DFT results

CdAlPSe (R3m, No. 160), with the lattice vectors of ZnAlPSe by M05 -> calculated direct band gap 4.153 eV
cadmium antimonide CdSb₂ (Pna2₁, No. 33) by HSE06 hybrid DFT -> calculated direct band gap 1.177 eV
rubidium gold copper sulfide Rb₂AuCuS₂ (C2/m, No. 12) by HSE06 hybrid DFT -> calculated direct band gap 2.484 eV
Cd5S4Se (Cm), +3% uniaxial strain along [010] by HSE06 hybrid DFT -> calculated direct band gap 1.867 eV, strain-induced change in total energy 3.681 meV atom⁻¹, uniaxial normal stress (compression negative) 1.508 GPa
BaZrP₂O₈ (P3̄m1, No. 164) by GGA-PBEsol (remark: doubtful: two programs disagree under PBEsol) -> calculated direct band gap 4.020 eV
Sr2Sc2O5 (C2/m), at 2.5 GPa by HSE06 hybrid DFT -> calculated direct band gap 5.109 eV
Al₆PAs₅ (C222, No. 21), (001) in-plane biaxial strain of -1.5% by HSE06 hybrid DFT -> calculated direct band gap 2.139 eV
ordered MgS₀.₂₅Te₀.₇₅ (Amm2, No. 38) by HSE06 hybrid DFT -> calculated direct band gap 2.492 eV
cesium silver magnesium telluride CsAgMgTe₂ (I4̄m2, No. 119), uniaxial [100] strain of +3% by B3LYP -> calculated direct band gap 2.815 eV
La₂Br₄ICl (Amm2, No. 38) by r2SCAN meta-GGA -> calculated direct band gap 2.865 eV
gallium aluminum nitride GaAl₂N₃ (I4̄m2, No. 119), under biaxial strain of -3% in the (001) plane, other dimensions fixed by HSE06@PBE -> calculated direct band gap 5.073 eV [measured: GaAl2N3 (alloy, P63mc): band gap 4.87 eV (film, optical transmittance and reflectance)]
InAl₅As₃P₃ (P3m1, No. 156), (0001) in-plane biaxial strain of -2% by DFT-LDA -> calculated direct band gap 1.008 eV
Zn4S2SeTe (Amm2) by DSH -> calculated direct band gap 2.204 eV
rhombohedral boron nitride, under biaxial strain of +1.5% in the (0001) plane, other dimensions fixed by rMS-RPBEl -> calculated direct band gap 5.015 eV [measured: BN (hexagonal (layered), P63/mmc): smallest direct gap 6.42 eV (film, 300 K, photocurrent excitation spectroscopy)]
RbLiTeBr6 (P312) by r2SCAN meta-GGA -> calculated direct band gap 2.860 eV
Li-Ti-Pt-Al compound LiTiPtAl (F4̄3m, No. 216) by r2SCAN meta-GGA -> calculated direct band gap 1.676 eV